| crystal | symmetry | system | theory | remark | result | experiment |
|---|---|---|---|---|---|---|
| GeZnO2 | Pmma | - | LDA | - | volume 14.2 Å³/atom | - |
| In4N3Cl3 | Cm | +1% equibiaxial strain in (001) | PBE | doubtful: the gap is so narrow that the bands may be crossed or inverted | theoretical band gap 0.13 eV | - |
| Fe3Ge | Pm-3m | - | revTPSS | - | theoretical band gap 0.00 eV | - |
| Sc2Ru3Ni3C2 | P-4m2 | +1% equibiaxial strain in (001) | PBE | - | volume 12.8 Å³/atom | - |
| AlN | P63/mmc | +1.5% [11-20] uniaxial strain | PBEsol | without LO-TO splitting | highest zone-center phonon frequency 782 cm-1 | AlN (F-43m): highest zone-centre phonon = 646 cm⁻¹ (film, infrared spectroscopic ellipsometry) |
| SnSiGe2 | Fmm2 | +3% equibiaxial strain in (001) | optB88-vdW | - | volume 28.8 Å³/atom | - |
| WTi3Te8 | Imm2 | - | optB88-vdW | - | formation energy -0.44 eV/atom | - |
| RhPd | R-3m | +1.5% equibiaxial strain in (0001) | PET-MAD-S 1.6 (machine-learned potential) | - | energy relative to the unstrained cell 7.943 meV/atom; mean in-plane stress, positive in tension 5.750 GPa | - |
| SnSe | Fm-3m | on the lattice of GeSe | PBE | - | bulk modulus 109 GPa | unstrained SnSe (Pnma): bulk modulus = 31 GPa (isothermal) |
| Ga2PAs | Pmc21 | - | MS2 | - | theoretical smallest direct gap 1.269 eV | GaP0.5As0.5 (alloy, F-43m): smallest direct gap = 2.04 eV (polycrystal, 1e+17 carriers per cm³, 300 K, electroreflectance) |
| PdSe | Fm-3m | - | r2SCAN | - | volume 18.1 Å³/atom | PdSe (P42/mbc): volume = 19.50 Å³/atom (153 K, diffraction) |
| cristobalite-type BPO4 | I-4 | +2.25% equibiaxial strain in (001) | GW (G0W0 from PBE) | - | theoretical band gap 10.47 eV | - |
| AgCu2Al | R3m | - | MACE-MPA-0 (machine-learned potential) | - | lowest optical phonon at the zone centre (negative if imaginary) 62.95 cm⁻¹ | - |
| L12 TiPt3 | Pm-3m | +2.4% equibiaxial strain in (001) | MEAM (force field) | - | lowest optical phonon at the zone centre (negative if imaginary) 109.8 cm⁻¹ | - |
| TaTi3Si4 | Pmmm | +0.8% biaxial strain in the (001) plane | r2SCAN | - | volume 14.9 Å³/atom | - |
| OsRuAs4 | P2/m | - | PBE | doubtful | mean electronic relative permittivity 22.07; long-wavelength refractive index (mean over directions) 4.697 | - |